DFT results

| Formula | Space group | System | Theory | Result | measured |
|---|---|---|---|---|---|
| SnCa3F2 | Cmcm, #63 | point defect Vac_{F}^{×}, 24-atom supercell | r²SCAN+D3(BJ) | calculated max. energy gap near EF 0.792 eV; calculated E_gap (HOMO-LUMO) 0.792 eV | - |
| AlCo3Sc2 | R-3m, #166 | point defect Si_{Al}, substituted fraction x = 1/4 | DFT-LDA | electronic density of states near the Fermi level (within about 0.4 eV) 1.179 states/eV per atom | - |
| Hg2CdS2Se | C2, #5 | point defect Hg_{i}^{×}, 24-atom supercell, referenced to the pure elements | rVV10 | energy of formation 1.82 eV | - |
| Sr2Cu3O5 | Cmmm | - | MACE-MPA-0 (machine-learned potential) | ΔHf -1.62 eV/atom | - |
| Pt2MnSc | P4/mmm, #123 | point defect Mn_{Sc}^{×}, 32-atom supercell, referenced to the pure elements | r²SCAN+rVV10 | energy of formation 1.41 eV | - |
| BaGeP2 | I-42d, #122 | - | MACE-MPA-0 (machine-learned potential) | mean atomic volume 26.6 Å³ per atom | - |
| Bi2Ba4O | I4mm, #107 | (100) face, 5.2 Å thick | HISS | EA 1.46 eV | - |
| ilmenite-type SnZnO3 | R-3, #148 | point defect Sc_{Sn}, Sc doping level: 25% | HSE | calculated max. energy gap near EF 3.335 eV; calculated E_gap (HOMO-LUMO) 0.000 eV; total magnetic moment per cell 1 μB; maximum site-projected spin moment 0.139 μB | undoped SnZnO3 (R-3): optical gap = 3.7 eV (at an unstated temperature, by optical absorption) |
| MoTiN | I4_1md, #109 | (110) face, 4.4 Å thick | MACE-MPA-0 (machine-learned potential) | surface formation energy 2.36 J m-2 | - |
| Sn7Ge3Si4 | P1, #1 | - | OFR2 | electronic density of states near the Fermi level (within about 0.4 eV) 0.174 states/eV per atom | - |
| Ni2Co2Ir4Al3Sc5 | Pm, #6 | - | SevenNet-0 (machine-learned potential) | ΘD (elastic) 235.7 K | - |
| LaZnSi | I-4m2 | neutral La interstitial, 30-atom cell, from the pure elements | PET-OMAD-S (machine-learned potential) | energy of formation 1.45 eV | - |